[WC] Ta2NbCN2 [P3m1] (remark: doubtful: it includes the strain energy of another functional's geometry): formation energy = -1.01 eV per atom
[DFT (PBEsol)] K2TeCl3I3 [#160]: density = 3.423 g/cm³, mean distance to the nearest neighbour = 2.891 Å, lattice constant a = 7.939 Å, lattice constant c = 18.47 Å, mean distance from the K site to its 12 nearest neighbours = 3.897 Å
[DFT (PBE)] CdZnS2 [#156], -4.5% isotropic strain within the (0001) plane (remark: doubtful): static dielectric constant = 9.5
[DFT (PBEsol)] AgCuBr2 [#166] (remark: without LO-TO splitting): highest zone-center phonon = 145 cm⁻¹
[SevenNet-l3i5 (machine-learned potential)] In3N2As [#156]: shear modulus (Hill average) = 25.21 GPa, Young's modulus (Hill average) = 69.09 GPa, elastic constant C11 = 123.7 GPa, elastic constant C12 = 69.31 GPa, elastic constant C13 = 64.57 GPa, elastic constant C33 = 155.9 GPa
[DFT (PBEsol)] HfPtS2Te2, two-dimensional crystal, +1.5% uniaxial strain along the shortest lattice vector, other dimensions fixed (remark: doubtful): density of states within about 0.2 eV of the Fermi level = 0.297 states/eV per atom
[SCAN] PtPb4 [#125], -0.75% isotropic strain within the (100) plane: density of states within about 0.2 eV of the Fermi level = 0.448 states/eV per atom
[HSE06@PBE] GeSi3O8 [#5], (001) biaxial strain, ε∥ = +2%, ε⊥ = 0: calculated smallest direct gap = 6.764 eV
[SevenNet-0 (machine-learned potential)] Cu2AsBr [#156], ε_[11-20] = -3%, uniaxial: volume = 20.5 Å³ per atom
[DFT (PBEsol)] cattierite (cobalt disulfide) (remark: doubtful): mean distance to the nearest neighbour = 2.218 Å
[DFT (r2SCAN)] cubic boron phosphide: electron effective mass = 0.30 electron masses; vs experiment: electron mass = 0.67 m_e (zincblende, 300 K)
[EAM (force field)] PdNi [#227]: shear modulus (Hill average) = 48.87 GPa, Young's modulus (Hill average) = 132.7 GPa, highest zone-centre vibration of the computed cell = 267.3 cm⁻¹, energy relative to the R-3m order = 1.403 meV/atom, Poisson's ratio (Hill average) = 0.358, longitudinal speed of sound in a polycrystal = 4.610 km/s
[PBEsol+D3(BJ)] Zn2STe [#115], -3% isotropic strain within the (001) plane: calculated smallest direct gap = 0.654 eV
[rev-vdW-DF2] 1T-SnSe2 [P-3m1]: volume = 26.3 Å³ per atom; vs experiment: volume = 25.74 Å³/atom (diffraction)
[PBE+U] RbNiFeF6 [C2/c]: largest spin moment on one atom = 4.420 μB
[rSCAN] TiW2NbO8 [Pmmm], +3% uniaxial strain along [010]: density of states within about 0.4 eV of the Fermi level = 0.449 states/eV per atom
[DFT (PBEsol)] Mo2Pt3Pd [Pmm2], +1% biaxial strain in the (001) plane: density of states within about 0.2 eV of the Fermi level = 0.624 states/eV per atom, energy relative to the unstrained cell = 5.068 meV/atom, mean in-plane stress, positive in tension = 5.657 GPa
[SevenNet-0 (machine-learned potential)] aluminum antimonide [#205]: energy relative to the wurtzite structure = 114.6 meV/atom
[RPBE] CsLaNb2O7 [#123], ε_[100] = +1%, uniaxial: electron effective mass = 0.51 electron masses
[PET-OMAD-S (machine-learned potential)] Pt2Pd2GeSi3 [Pm], -2% biaxial strain in the (001) plane: energy relative to the unstrained cell = 8.468 meV/atom, mean in-plane stress, positive in tension = -4.472 GPa
[DFT (PBE)] Fe3CoB4 [#6], (001) biaxial strain, ε∥ = -2.25%, ε⊥ = 0: density of states within about 0.2 eV of the Fermi level = 0.639 states/eV per atom, spin polarisation near the Fermi level = -70.79 %, largest spin moment on one atom = 1.254 μB, mean in-plane stress, positive in tension = -17.35 GPa
[DFT (PBE)] Hf4ZrCN4 [#160], -2% isotropic strain within the (0001) plane: lattice constant a = 3.169 Å, lattice constant c = 40.21 Å, density = 12.44 g/cm³, mean distance to the nearest neighbour = 2.256 Å, shortest distance from N to its first shell of neighbours = 2.233 Å, longest distance from N to its first shell of neighbours = 2.299 Å
[SevenNet-0 (machine-learned potential)] MnP-type iron arsenide [#62] (remark: doubtful: it relaxed to a cell whose proportions differ from the given one's by over 8%): volume = 13.4 Å³ per atom; vs experiment: volume = 13.82 Å³/atom (diffraction)
[rev-vdW-DF2] h-boron nitride, [11-20]–[1-100] shear strain: +1.5% (remark: without LO-TO splitting): highest zone-center phonon = 1355 cm⁻¹; vs experiment: unstrained BN (hexagonal, AA' stacking, P63/mmc): highest zone-centre phonon = 1366 cm⁻¹ (Raman spectroscopy)
[DFT (r2SCAN)] W2Mn2CS [#31] (remark: doubtful): density of states within about 0.4 eV of the Fermi level = 0.839 states/eV per atom
[DFT (r2SCAN)] Ba3Zr2O7 [I4/mmm]: density = 6.076 g/cm³, mean distance to the nearest neighbour = 2.264 Å, lattice constant a = 4.203 Å, lattice constant c = 21.85 Å, mean distance from the O site to its first shell of neighbours = 2.104 Å
[HSE03] antifluorite rubidium sulphide: calculated band gap = 2.81 eV
[MS2] S [P3121] (remark: without LO-TO splitting): highest zone-center phonon = 498 cm⁻¹; vs experiment: S (Fddd): highest zone-centre phonon = 476.8 cm⁻¹ (vibrational spectroscopy below 20 K)
[r2SCAN+D3(BJ)] arsenic(III) chloride [#19], -3% [001] uniaxial strain, lateral dimensions fixed: calculated smallest direct gap = 4.476 eV
[MACE-MPA-0 (machine-learned potential)] W3MoSe6Te2 [#187] (remark: doubtful: it includes the strain energy of another functional's geometry): formation energy = -0.45 eV per atom
[DFT (PBEsol)] Pt2NiAg2Cu7 [#47], -2.4% isotropic strain within the (001) plane: lattice constant a = 3.527 Å, lattice constant b = 3.703 Å, lattice constant c = 11.57 Å, density = 12.19 g/cm³, mean distance to the nearest neighbour = 2.552 Å, shortest distance from Cu to its first shell of neighbours = 2.543 Å
[PET-OMat-S+D3(BJ) (machine-learned potential)] Hf3Si3N8 [P-6]: shear modulus (Hill average) = 40.03 GPa, Young's modulus (Hill average) = 109.8 GPa, elastic constant C11 = 186.4 GPa, elastic constant C12 = 138.9 GPa, elastic constant C13 = 81.08 GPa, elastic constant C33 = 318.6 GPa